Simulation summary

[r2SCAN+rVV10] GePb2C3 in P3m1 (remark: doubtful: it includes the strain energy of another functional's geometry): formation enthalpy = 1.39 eV per atom
[PBE] α-WO3 in P4/ncc: unit cell dimension a = 5.340 Å, c lattice constant = 7.970 Å, ρ = 6.775 g/cm3 [experiment: a = 5.288, c = 7.863 Å (diffraction); WO3 (P21/c): density = 7.16 g/cm³ (specific gravity)]
[r2SCAN] HfNb5C3N3 in Cm: ρ = 8.899 g/cm3, ⟨dNN⟩ = 2.186 Å, unit cell dimension a = 13.83 Å, unit-cell parameter b = 3.153 Å, c lattice constant = 6.343 Å, lattice angle β of the conventional cell = 103.3 °
[r2SCAN] YScPt2Ga10 in Pmmm (remark: doubtful: it includes the strain energy of another functional's geometry): formation enthalpy = -0.57 eV per atom
[r2SCAN+rVV10] W4GaTe8 in F-43m (remark: doubtful: the average over energy may be far from the value at the Fermi level itself, and can even change the other way): density of states within about 0.4 eV of the Fermi energy = 0.393 states/eV per atom
[PET-OMat-S (machine-learned potential)] HfZrZn6 in I4mm: bulk modulus B = 93 GPa
[PBE+D3(BJ)] TaSeS in P-6m2: theoretical band gap = 0.00 eV [experiment: TaSeS (1T, P-3m1): band gap = 0 eV (a metal, no gap)]
[r2SCAN] Mg2CdCuO4 in P4mm (remark: doubtful): density of states within about 0.2 eV of the Fermi energy = 0.088 states/eV per atom
[PBEsol] Ge7C in P3m1: volume per atom = 20.1 Å3/atom
[LDA] MgZnO2 in Pmc21 (remark: doubtful): harmonic mean of the directional hole effective masses = 0.983 m₀
[revPBE] Mn2PCl in P3m1, (0001)-layered antiferromagnetic order: magnetic moment per atom = 0.46 μB per atom
[MACE-MPA-0 (machine-learned potential)] Cd3Hg3Be5ZnS12 in P31m, biaxially strained by -4.5% in the (0001) plane: strain energy = 26.53 meV/atom, mean in-plane stress (negative in compression) = -4.897 GPa
[r2SCAN+D3(BJ)] Nb3VC2 in P3m1 (remark: doubtful: the cell is unstable against strain in DFT): VRH shear modulus G = 94.94 GPa, Young's modulus (Voigt–Reuss–Hill average) = 251.0 GPa, elastic stiffness coefficient c11 = 427.9 GPa, elastic stiffness coefficient c12 = 162.1 GPa, elastic stiffness coefficient c13 = 125.6 GPa, elastic stiffness coefficient c33 = 433.8 GPa
[SevenNet-0 (machine-learned potential)] MgCo7O8 in P3m1 (remark: not the ground state): VRH shear modulus G = 24.30 GPa, Young's modulus (Voigt–Reuss–Hill average) = 67.54 GPa, elastic stiffness coefficient c11 = 139.4 GPa, elastic stiffness coefficient c12 = 92.20 GPa, elastic stiffness coefficient c13 = 80.57 GPa, elastic stiffness coefficient c33 = 134.4 GPa
[PBEsol] vacancy-ordered double perovskite K2PtBr6 in Fm-3m: electron effective mass m* = 0.41 m₀
[revPBE] CoPdPt2Ge2Si2 in I4mm, biaxially strained by +1.5% in the (001) plane: volume per atom = 15.3 Å3/atom